First-principles data

cubic tin(II) telluride by SCAN -> calculated bandgap 0.00 eV; vs measured: band gap = 0.18 eV (rock salt)
cubic Pd2AlCd [Fm-3m] by rSCAN -> calculated bandgap 0.00 eV
orthorhombic ordered TiIrSi0.5Ge0.5 [Pmn2_1] by PBEsol -> calculated bandgap 0.00 eV
tetragonal PtCsFrH2 [I4mm], periodic 1/1 multilayer by HSE06 -> calculated bandgap 2.14 eV